Computed values

Mg2SbN3 (C2/c, monoclinic) by HSE06 → atomic volume 12.6 Å³ per atom
ScMnPt2 (P4/mmm), -3.6% biaxial strain in the (001) plane by WC → atomic volume 14.9 Å³ per atom
ordered AlP0.2As0.8 (Imm2, orthorhombic) by r2SCAN → atomic volume 22.4 Å³ per atom
CoAl3 (P63/mmc, hexagonal), +2.25% uniaxial strain along [0001] by MEAM (force field) → atomic volume 14.7 Å³ per atom
CdSe (P63/mmc, hexagonal), started as NiAs type by HSE06+D3(BJ) → atomic volume 22.2 Å³ per atom [measured: CdSe (P63mc): volume = 28.05 Å³/atom (diffraction)]
VW2Pd12 (I4/m, tetragonal) by SevenNet-0 (machine-learned potential) → atomic volume 15.2 Å³ per atom
Pb3HgS4 (P-43m, cubic) by LC-ωPBE → atomic volume 32.4 Å³ per atom
Hf2VMoN2 (Amm2) by HSE06 → atomic volume 13.2 Å³ per atom